Au3La3Sb4 (space group I-43d, cubic) | r²SCAN+D4 | heat of formation: -1.10 eV per atom
HfFeAl5 (space group P4/mmm) | DFT-r2SCAN | mean atomic volume: 15.8 Å³ per atom
Mo2ZrSiC4 (space group P3m1, trigonal) | PET-OMAD-S (machine-learned potential) (remark: without LO-TO splitting) | maximum zone-center phonon frequency (no LO-TO splitting): 753 cm⁻¹
C5H5NTe3 (space group P-1, triclinic) | HISS | calculated minimum vertical band gap: 0.948 eV
Cu2Sr2O5 (space group Pbam, orthorhombic), +1.2% uniaxial deformation along [100] | DFT-HSE06 | strain-induced change in total energy: 0.705 meV per atom | applied uniaxial stress (σ > 0 for tension): 1.506 GPa
AlInSbAs (space group Pmm2, orthorhombic) | sX-LDA | calculated minimum vertical band gap: 0.587 eV
AlTi2Si2 (space group Immm, orthorhombic) | DFT-PBEsol | θ_D^el: 631.8 K
C8H8OS2 (space group P-1, triclinic) | GW (G0W0@r²SCAN) (remark: doubtful: the cell may not be fully relaxed) | calculated minimum vertical band gap: 4.008 eV
AlNi4Zr5 (space group P4/m, tetragonal), +1.6% uniaxial deformation along [110] | DFT-r2SCAN | c: 3.279 angstrom | mass per unit volume: 6.981 g/cm3 | average distance from each atom to its closest neighbor: 2.662 angstrom | minimum first-shell distance around Ni: 2.572 angstrom | maximum distance from Ni to its first-shell neighbors: 2.904 angstrom | strain averaged over the two transverse directions: -0.539 %
Ni12Fe3Mn (space group P4/mmm, tetragonal), same cell size and shape as MnPd3Ni12 | DFT-HSE06 | density of states within about 0.4 eV of the Fermi energy: 0.175 states/eV per atom | spin polarization ratio near the Fermi energy: 28.48 % | largest on-site spin moment: 4.085 μ_B
CaGeTe2 (space group P4/mmm) | DFT-HSE06 | calculated E_g: 1.08 eV
manganic fluoride (space group Pm-3m, cubic) | DFT-PBEsol | mass per unit volume: 3.333 g/cm3 | average distance from each atom to its closest neighbor: 1.910 angstrom | unit-cell parameter a: 3.821 angstrom | ⟨d_NN⟩ (Mn site, 6-fold coordination): 1.910 angstrom [lab value: MnF3 (triclinic, distorted rhombohedral, P-1): density 3.66 g/cm³ (powder, X-ray diffraction)]
C2H8N4O3 (space group P21/c) | rVV10 (remark: without LO-TO splitting) | maximum zone-center phonon frequency (no LO-TO splitting): 3401 cm⁻¹
CuAgNiCo (space group Pmm2, orthorhombic), +0.5% uniaxial deformation along [001] | DFT (LDA) | mean atomic volume: 11.9 Å³ per atom
HfBa2O4 (space group I4/mmm, tetragonal), +0.5% isotropic strain within the (110) plane | DFT-PBEsol | ε_zz (z normal to the (110) plane): -0.361 %
AgCoLa2 (space group P21/m, monoclinic), -0.75% uniaxial deformation along [010] | PET-OMat-S (machine-learned potential) (remark: doubtful: it relaxed to a cell whose proportions differ from the given one's by over 8%) | mean atomic volume: 25.8 Å³ per atom
ZnHfNbC (space group P2/m) | DFT-PBEsol (remark: without LO-TO splitting) | maximum zone-center phonon frequency (no LO-TO splitting): 656 cm⁻¹
Cu6Ir (space group Fmmm, orthorhombic) | DFT-PBEsol | lowest ω_opt(Γ) (< 0 if imaginary): -74.43 cm⁻¹
Mn2CdGeO6 (space group R3, rhombohedral) | PET-OMat-S (machine-learned potential) | elastic stiffness coefficient c44: 41.75 GPa | ν_H: 0.325 | aggregate compressional wave velocity V_P: 6.183 km/s | polycrystalline shear wave velocity: 3.145 km/s | θ_D^el: 467.5 K
SnPb4Se3Te2 (space group R-3m, rhombohedral) | PBE0 | calculated E_g: 1.25 eV
PdAuSi4 (space group P4/mmm) | DFT-PBEsol | heat of formation: -0.04 eV per atom
AlCuNi2 (space group P2/m, monoclinic) | OFR2 | heat of formation: -0.26 eV per atom [lab value: AlCuNi2 (alloy, Pm-3m): formation enthalpy -155.6 kJ/mol (high-temperature direct reaction calorimetry)]
MnNaPO5 (space group P-1, triclinic) | DFT-r2SCAN (remark: doubtful) | hole conductivity effective mass (directional harmonic mean): 1.971 m_e
SnNi14Mn (space group P4/mmm, tetragonal) | r²SCAN+rVV10 | density of states within about 0.4 eV of the Fermi energy: 1.000 states/eV per atom | spin polarization ratio near the Fermi energy: -63.86 % | largest on-site spin moment: 3.719 μ_B
YAlGeO5 (space group Pbam), +1.12% shear strain between [100] and [001] | DFT-HSE06 | calculated minimum vertical band gap: 5.914 eV
MoNiCo2O6 (space group R3, rhombohedral) | DFT-PBEsol | mean atomic volume: 9.5 Å³ per atom
NiPdBa2Sb2 (space group P-6m2, hexagonal), (0001)-plane biaxial strain: +2.4%, cell clamped out of plane | DFT-PBEsol | total magnetic moment per atom: 0.07 μ_B/atom
Au2Nb (space group P6/mmm, hexagonal), -3% isotropic strain within the (11-20) plane | DFT-r2SCAN | unit-cell parameter a: 4.585 angstrom | c: 2.665 angstrom | mass per unit volume: 16.23 g/cm3 | average distance from each atom to its closest neighbor: 2.658 angstrom | minimum first-shell distance around Au: 2.654 angstrom | maximum distance from Au to its first-shell neighbors: 3.038 angstrom [lab value: unstrained Au2Nb (P6/mmm): a = 4.63, c = 2.73 Å (diffraction)]
dichromium tritelluride (space group R-3, rhombohedral) | SevenNet-0 (machine-learned potential) | heat of formation: -0.28 eV per atom
C10H20N6NiO8S2 (space group P-1), at 1 GPa | HSE06+D3(BJ) (remark: doubtful: the cell isn't fully relaxed) | calculated minimum vertical band gap: 3.715 eV
TiNb5NiPt (space group Pmm2), -1.5% biaxial strain in the (100) plane | DFT-HSE06 | mean atomic volume: 16.1 Å³ per atom
Hg3Mg4S6Se (space group R3m, rhombohedral) | PET-OMat-S (machine-learned potential) | heat of formation: -0.84 eV per atom